How well do first-principles methods describe Na3Ca2TaO6 (Fddd)?

Volume. Calculations give 12.77 Å³/atom with HSE06 hybrid DFT, 12.61 Å³/atom with GGA-PBEsol, 12.69 Å³/atom with r2SCAN meta-GGA, 12.54 Å³/atom with r2SCAN+rVV10 and 12.66 Å³/atom with PET-MAD-S 1.6 (machine-learned potential). Experiment gives 12.81 Å³/atom (298 K, diffraction).